{"formula": "cubic Nb6AuIn", "sg": "No. 200", "xc": "r2SCAN", "net magnetic moment [μB per atom]": 0.00}
{"formula": "monoclinic Na2AlSi3ON5", "sg": "No. 7", "xc": "r2SCAN", "net magnetic moment [μB per atom]": 0.00}
{"formula": "hexagonal W2Co3Ge", "sg": "No. 194", "xc": "r2SCAN", "net magnetic moment [μB per atom]": 0.00}
{"formula": "rhombohedral Ti2AlN", "sg": "No. 166", "xc": "r2SCAN", "net magnetic moment [μB per atom]": 0.00}
{"formula": "hexagonal Y3CuGeS7", "sg": "No. 173", "xc": "r2SCAN", "net magnetic moment [μB per atom]": 0.00}
{"formula": "monoclinic CsSc4Zr8N15", "sg": "No. 12", "xc": "r2SCAN", "net magnetic moment [μB per atom]": 0.00}
{"formula": "C15 HfV2", "sg": "No. 227", "xc": "PBEsol", "net magnetic moment [μB per atom]": 0.00}
{"formula": "monoclinic YHfZr7Al3", "sg": "No. 11", "xc": "r2SCAN", "net magnetic moment [μB per atom]": 0.00}
{"formula": "cubic MgZr3N", "sg": "No. 221", "xc": "BEEF-vdW", "net magnetic moment [μB per atom]": 0.00}
{"formula": "cubic Mn2VAl", "sg": "No. 225", "xc": "r2SCAN", "net magnetic moment [μB per atom]": 1.04, "observed": "net moment = 0.485 μB/atom (at 5 K, by magnetisation measurements)"}
{"formula": "rhombohedral tellurium trioxide", "sg": "No. 155", "xc": "r²SCAN+rVV10", "net magnetic moment [μB per atom]": 0.00}
{"formula": "rhombohedral Na3LuF6", "sg": "No. 146", "xc": "r2SCAN", "net magnetic moment [μB per atom]": 0.00}
{"formula": "ThNi4Al", "sg": "Cmmm", "xc": "r2SCAN", "net magnetic moment [μB per atom]": 0.00}
{"formula": "trigonal Sr2La10Ga10HfSiO36", "sg": "No. 143", "xc": "r2SCAN", "net magnetic moment [μB per atom]": 0.00}
{"formula": "hexagonal Hf6NiGaSb", "sg": "No. 174", "xc": "r2SCAN", "net magnetic moment [μB per atom]": 0.00}
{"formula": "rhombohedral LAO", "sg": "No. 167", "xc": "r2SCAN", "net magnetic moment [μB per atom]": 0.00}
{"formula": "tetragonal MgVO2", "sg": "No. 141", "xc": "r2SCAN", "net magnetic moment [μB per atom]": 0.00}
{"formula": "tetragonal Na3CuTa2Sb2O12", "sg": "No. 86", "xc": "r2SCAN", "net magnetic moment [μB per atom]": 0.00}
{"formula": "Mg3S4", "sg": "P-3m1", "xc": "r2SCAN", "net magnetic moment [μB per atom]": 0.00}
{"formula": "cubic LuGa3", "sg": "No. 221", "xc": "r2SCAN", "net magnetic moment [μB per atom]": 0.00}
{"formula": "rhombohedral Ba3ThN2Br", "sg": "No. 160", "xc": "r²SCAN+rVV10", "remark": "the magnetic order is undecided", "net magnetic moment [μB per atom]": 0.14}
{"formula": "ZrReSi", "sg": "P-62m", "xc": "r2SCAN", "net magnetic moment [μB per atom]": 0.00}
{"formula": "Mg2Pd5P2", "sg": "P4/mmm", "xc": "PBEsol", "net magnetic moment [μB per atom]": 0.00}
{"formula": "cubic Ba2PbTiO6", "sg": "No. 225", "xc": "r2SCAN", "net magnetic moment [μB per atom]": 0.00}